crystal	space group	case	functional	electron work function [eV]	expt.
cubic tellurium (Te)	Pm-3m, #221	(001) surface, 12.8 Å film	DFT (r2SCAN)	4.85	Te (A8, P3121): work function 4.76 eV (photoelectric)
rutile vanadium dioxide(100)	P42/mnm, #136	9.1 Å film	DFT (PBEsol)	5.71	VO2 (P21/c): work function 4.81 eV
tantalum nitride (TaN)	-	slab cut parallel to the (10-10) plane, about 8 Å thick	DFT (r2SCAN)	4.47	-
Ag2CuSn	P21/m	(010) surface, 9.1 Å film	DFT (PBE)	4.41	-
ZrTiSi2	-	(100) film, about 8 Å thick (on the ordered crystal's own axes), with Ta for the outermost Ti	DFT (PBE)	3.87	-
tetragonal RhCo2Pt3(101)	P4/mmm, #123	5.3 Å film	DFT (PBE)	5.27	-
2H-TaS2	P63/mmc	sheet, 3 layers	DFT (PBE)	5.99	TaS2 (P63/mmc): work function 5.6 eV
aluminum (Al)	-	slab cut parallel to the (11-20) plane, about 10 Å thick, with W for the outermost Al	DFT (PBE)	4.60	-
orthorhombic CoCuSi2(010)	Pmc21, #26	16.9 Å film	DFT (PBEsol)	4.07	-
TiAl3-type TaPd3(100)	-	5.9 Å film	r2SCAN+rVV10	4.67	-
HfZrSi2	Pmn21	(100) surface, 3.8 Å film	DFT (PBE)	3.90	-
orthorhombic PtNiAl2(100)	Pmn21, #31	8.3 Å film	SCAN	4.90	-